DFT results

NaLuW2O8 (I-4, no. 82)
functional: DFT (r2SCAN)
ρ_calc: 7.83 g cm⁻³
formation energy ΔEcp relative to the most competing phases: 6 meV/atom
cohesive energy (E_coh): 6.39 eV atom⁻¹

SrInNb2O6 (Fm-3m), (211) surface
functional: DFT (r2SCAN)
surface energy σ: 0.9 J m-2

Ag2Al2SeS3 (C2)
functional: hybrid DFT (HSE06)
calculated smallest direct band-gap energy Eg,dir: 2.95 eV

Si2ON2 (Cmc21)
functional: DFT-PBEsol
ΔHf: -1.7 eV atom⁻¹
lab value: formation enthalpy = -888 kJ/mol (powder, 298.15 K, Knudsen-cell mass spectrometry)

rock-salt CaS (Fm-3m)
functional: DFT (r2SCAN)
net magnetic moment μ: 0.0 μB per atom

Mg2FeTi3N6 (C2/m)
functional: DFT (r2SCAN)
ΔHf: -1.4 eV atom⁻¹

ordered Cd0.5Zn0.5P2 (Pc, no. 7)
functional: hybrid DFT (HSE06)
calculated bandgap energy: 2.1 eV

Zn2SnSe4 (I-4)
functional: r²SCAN+rVV10
average volume per atom: 25 A^3/atom

MnGa(AsF6)F6 (P1)
functional: r²SCAN+U+rVV10
calculated bandgap energy: 2.8 eV

Ni5Pd (Cmmm)
functional: DFT (r2SCAN)
ρ_calc: 9.77 g cm⁻³
formation energy ΔEcp relative to the most competing phases: 33 meV/atom
cohesive energy (E_coh): 4.53 eV atom⁻¹
density of states at the Fermi energy: 1.23 per eV per atom

(110) NiSi3P4 surface (I-42m, no. 121), no spin
functional: DFT (r2SCAN)
remark: may be polar
surface energy σ: 1.0 J m-2

Lu16NiTi15O56 (R-3m)
functional: DFT (r2SCAN)
net magnetic moment μ: 0.0 μB per atom

BaW6O12 (R-3)
functional: DFT (r2SCAN)
ΔHf: -2.2 eV atom⁻¹

CuZnBeAlTe4 (I-4, no. 82)
functional: hybrid DFT (HSE06)
calculated bandgap energy: 2.6 eV

Na3LuY2(P2S6)3 (P1, no. 1)
functional: DFT (r2SCAN)
ion-clamped dielectric constant (r²SCAN): 4.74

SbAs3Se6 (P21/m, no. 11)
functional: HSE06+D3
ΔHf: -0.1 eV atom⁻¹

CaAgCl3 (R3c, no. 161)
functional: r²SCAN+rVV10
net magnetic moment μ: 0.0 μB per atom

Na2Zn11S12 (P-4m2, no. 115)
functional: r²SCAN, with faces that a learned potential relaxed and DFT didn't
E_f (5 nm NP, from slabs relaxed by MLIP, not DFT): -0.916 eV atom⁻¹

RbZn2GaS4 (C2/c, no. 15), As_S center
functional: the study of a defect (r²SCAN, along one configuration coordinate)
full width at half-maximum (FWHM) of the defect-related PL band at 300 K: 0.37 eV
defect Huang-Rhys factor S: 14.0

Na4Ni5Nb2O12 (P2, no. 3)
functional: r²SCAN+U
modulus of rigidity (G): 68 GPa
modulus of elasticity: 171 GPa

BeCN2 (P63cm, no. 185)
functional: DFT (r2SCAN)
area-averaged γ of the equilibrium crystal shape (ECS): 1.09 J m-2
largest {hkl} Wulff area fraction: 53 %
flatness of the Wulff polyhedron: 1
energy of formation of a 5 nm nanocrystal: -0.521 eV atom⁻¹

In15GeTe8S16 (Cm, no. 8)
functional: HSEsol
calculated bandgap energy: 1.7 eV

HoAl3 (P63/mmc), (0001) surface
functional: DFT (r2SCAN)
surface energy σ: 1.4 J m-2

Y4GaTe3 (I-43m, no. 217)
functional: DFT (r2SCAN)
ΔHf: -1.4 eV atom⁻¹